First-principles data

zinc blende GaSb (F$\bar{4}$3m), external pressure of 8 GPa
functional: DFT (PBEsol)
calculated minimum direct energy gap: 0.883 eV
experiment: GaSb (sphalerite, F-43m) at ambient pressure: band gap = 0.72 eV (at Γ)

rock salt BaSe, under biaxial strain of +1% in the (001) plane
functional: SevenNet-0+D3(BJ) (machine-learned potential)
E$_{strain}$: 2.133 meV/atom
mean in-plane normal stress in the tension-positive convention: 0.930 GPa

K2HF (P4/mmm)
functional: DFT (PBE)
hole eff. mass (directional harmonic avg.): 1.346 m0
shear modulus (VRH average): 13.62 GPa
Young's modulus E in the Hill approximation: 33.53 GPa
highest zone-center phonon frequency of the computed cell: 645.9 cm^-1
excess enthalpy over a mechanical mixture of Fm$\bar{3}$m KF and Fm$\bar{3}$m KH: 4.977 meV/atom
Voigt-Reuss-Hill Poisson ratio ν$_{VRH}$: 0.231

sodium lithium cobalt oxide (Na$_2$LiCo$_3$O$_6$) (C2/m)
functional: DFT (PBEsol)
average distance from Li to its 6 nearest neighbors: 2.224 Å
average distance from Na to its 6 nearest neighbors: 2.260 Å

TiTa2C3 (P-3m1)
functional: DFT (PBEsol)
density: 11.62 g/cm^3
mean nearest-neighbour distance: 2.192 Å
a-axis length: 3.113 Å
c lattice constant: 7.592 Å
mean distance d$_{avg}$ of the 6 nearest atoms from the Ti site: 2.180 Å

AlB2-type YB$_2$ (P6/mmm)
functional: DFT (PBEsol)
volume per atom: 11.8 Å³ per atom
experiment: volume = 12.12 Å³/atom (diffraction)

hafnium titanium hydride (HfTiH$_4$) (P4/mmm)
functional: WC
density of states within about 0.4 eV of the Fermi energy: 0.308 states/eV per atom

rutile GeO$_2$ (P4$_2$/mnm), under biaxial strain of +4.5% in the (100) plane
functional: rigid-ion Morse (force field)
volume per atom: 9.9 Å³ per atom
experiment: unstrained GeO2 (P42/mnm): volume = 9.26 Å³/atom (diffraction)

Sr-Ga compound SrGa$_2$ (P6/mmm)
functional: DFT (PBEsol)
density of states within about 0.2 eV of the Fermi energy: 0.453 states/eV per atom
average Fermi velocity: 5.289 10⁵ m/s
direction-averaged Drude plasma frequency: 3.895 eV
bare in-plane plasma frequency ω$_p$,ab: 4.323 eV
Drude ħω_p (c-axis component): 2.853 eV
direction-averaged ρλ: 19.67 10⁻¹⁶ Ω m²

hawleyite (CdS), under biaxial strain of -2.4% in the (001) plane
functional: PET-MAD-S 1.6 (machine-learned potential)
E$_{strain}$: 3.789 meV/atom
mean in-plane normal stress in the tension-positive convention: -1.035 GPa

Heusler YAg$_2$In
functional: PET-OMAD-S (machine-learned potential)
shear modulus (VRH average): 25.76 GPa
Young's modulus E in the Hill approximation: 69.97 GPa
elastic stiffness constant C$_{11}$: 98.43 GPa
elastic stiffness constant C$_{12}$: 74.11 GPa
elastic stiffness constant C$_{44}$: 42.34 GPa
Voigt-Reuss-Hill Poisson ratio ν$_{VRH}$: 0.358

Cs$_2$GeCl$_6$ (Fm$\bar{3}$m)
functional: LAK
calculated band gap: 2.88 eV